DFT results

According to G0W0@r2SCAN, FeCrTeO$_6$ in P4$_2$nm has a smallest same-spin direct gap from G0W0 on top of r²SCAN of 2.22 eV, an exchange splitting of the conduction band minimum from G0W0 on top of r2SCAN of 0.83 eV, an E$_g$ (G0W0/r2SCAN) of 2.22 eV and a spin splitting ΔE$_{VBM}$ (G₀W₀/r²SCAN) of 0.78 eV.
According to G0W0@r2SCAN, CuSiO$_3$ in Pmma has a smallest same-spin direct gap from G0W0 on top of r²SCAN of 5.06 eV, an exchange splitting of the conduction band minimum from G0W0 on top of r2SCAN of 0.00 eV, an E$_g$ (G0W0/r2SCAN) of 4.79 eV and a spin splitting ΔE$_{VBM}$ (G₀W₀/r²SCAN) of 0.00 eV. Measurements on CuSiO3 (dehydrated dioptase, R-3) find a band gap of 3.52 eV (powder, 300 K, UV-VIS reflectance).